DFT results

Ni5PtRh2 (space group I4/mmm) | r²SCAN (remark: doubtful: the cell and its end members may not have kept one structure) | enthalpy of mixing ΔH_mix from the Pm-3m end members Ni3Rh and Pt3Rh -13.47 meV per atom
Ta2MoPd (space group P4/mmm) | BEEF-vdW | bulk resistivity × MFP, directional mean 8.813 10⁻¹⁶ Ω m² | (ρλ)_ab 9.407 10⁻¹⁶ Ω m² | c-axis resistivity–mean free path product 7.824 10⁻¹⁶ Ω m² | Poisson's ratio (Voigt–Reuss–Hill average) 0.345 | polycrystalline P-wave velocity 4.671 km/s | transverse acoustic velocity v_T in polycrystalline form 2.274 km/s
Al2S2Se (space group Imm2) | r²SCAN | crystallographic density D_x 2.867 g/cm^3 | nearest-neighbor distance averaged over all atoms 2.300 Å | lattice parameter a 3.694 Å | unit cell dimension b 11.45 Å | lattice constant c 5.398 Å | average distance from the Al site to its 4 nearest neighbors 2.302 Å
CoAl (space group P213) | EAM (force field) | frequency of the lowest Γ-point optical mode (negative values denote imaginary frequencies) 66.87 cm⁻¹
wurtzite MgSe, (10-10) biaxial strain, ε = -4.5% | BLYP | E_strain 25.09 meV per atom | average of the two in-plane principal stresses (tension taken as positive) -3.176 GPa
NbNi2Zn (space group P4/mmm) | HSE06 | calculated energy gap 0.00 eV
Ca2Y2AgAuTe6 (space group Amm2), +2% biaxial strain in the (001) plane | GGA-PBEsol (remark: without LO-TO splitting) | ω_max(Γ) 175 cm⁻¹
HfZr3Ga2 (space group Fmm2) | r²SCAN | electron-phonon coupling parameter 0.527 | electron mean free path (EMFP) at 300 K 3.432 nm
VFeRhPt (space group Pmmm), +1% uniaxial strain along [001] | PET-OMat-S (machine-learned potential) | cell volume per atom 13.6 Å³/atom
Cd4SiGeO8 (space group F-43m) | r²SCAN | calculated energy gap 1.54 eV
Ag3C3N3TeS2 (space group Cm) | GGA-PBEsol (remark: doubtful: it relaxed to a cell whose proportions differ from the given one's by over 8%) | cell volume per atom 23.6 Å³/atom
Y2Se3 (space group C2/m) | PET-OMat-S (machine-learned potential) | bulk modulus B_0 40 GPa
white tin (Sn), (100) biaxial strain, ε = -1.2% | r2SCAN+D3(BJ)-ATM | cell volume per atom 26.8 Å³/atom [measured: unstrained Sn (I41/amd): volume = 27.05 Å³/atom (diffraction)]
SnO2 (space group P21) | GGA-PBEsol | cell volume per atom 22.0 Å³/atom [measured: SnO2 (P42/mnm): volume = 11.91 Å³/atom (diffraction)]
CaFeOS (space group P21), (100) biaxial strain, ε = -2.4% | r²SCAN | cell volume per atom 17.0 Å³/atom [measured: unstrained CaFeOS (P63mc): volume = 17.29 Å³/atom (293 K, diffraction)]
NaPSSe2 (space group Immm) | r²SCAN (remark: without LO-TO splitting) | ω_max(Γ) 522 cm⁻¹
ZrIn2Al (space group I-4m2) | AM05 | ΔH_f -0.30 eV/atom
CsNa2BiBr6 (space group R3) | GGA-PBEsol | ΔH_f -1.41 eV/atom
LiZrAsO5 (space group C2/c) | r²SCAN | calculated lowest direct bandgap 4.449 eV
Cr2InGaO6 (space group Pm) | GGA-PBEsol (remark: doubtful: the cells may differ in a second way, such as a distortion that only some of them made, so their differences needn't come from the stated change) | frequency of the lowest Γ-point optical mode (negative values denote imaginary frequencies) 94.90 cm⁻¹
La2Au3Cu (space group Pmm2) | HSE06 | calculated energy gap 0.00 eV
CaCuMnGe2 (space group I-4m2) | LDA | near-Fermi-level density of states (DOS, window half-width ≈ 0.2 eV) 0.635 states/eV per atom | degree of spin polarisation around E_F -1.61 % | maximum local spin moment 2.252 μB
Ca2SnO4 (space group Pbam), -3% biaxial strain in the (001) plane | PET-MAD-S 1.6 (machine-learned potential) | frequency of the lowest Γ-point optical mode (negative values denote imaginary frequencies) 112.5 cm⁻¹
Ni2CuGa (space group I-4m2), at the lattice parameters of Ni2CuAl | BEEF-vdW | near-Fermi-level density of states (DOS, window half-width ≈ 0.2 eV) 0.563 states/eV per atom | mean Fermi velocity ⟨v_F⟩ 4.747 10⁵ m/s | maximum local spin moment 0.000 μB | direction-averaged Drude plasma frequency 5.540 eV | ħω_p,ab 5.041 eV | intraband plasma frequency ω_p (E ∥ c) 6.423 eV
GaGe (space group Cm) | GGA-PBEsol | ΔH_f 0.10 eV/atom
Zn2Cd5Te7 (space group Imm2) | r²SCAN | cell volume per atom 33.2 Å³/atom
MgZn3TeSe3 (space group Pm) | GGA-PBEsol | frequency of the lowest Γ-point optical mode (negative values denote imaginary frequencies) 49.63 cm⁻¹
Ag3ZnAl6 (space group P-3m1) | optB86b-vdW (remark: doubtful) | near-Fermi-level density of states (DOS, window half-width ≈ 0.2 eV) 0.312 states/eV per atom
In2Ga3Sb5 (space group I-4m2) | PET-MAD-S 1.6+D3(BJ) (machine-learned potential) | bulk modulus B_0 47 GPa
MgHgS2 (space group I41/amd) | MACE-MPA-0 (machine-learned potential) (remark: without LO-TO splitting) | ω_max(Γ) 236 cm⁻¹
Pb3Se2Te (space group C2/c) | LDA | ΔH_f -0.51 eV/atom
CsSrCO3F (space group P-6m2), (11-20) biaxial strain, ε = -0.75% | DD-RSH-CAM | calculated lowest direct bandgap 9.085 eV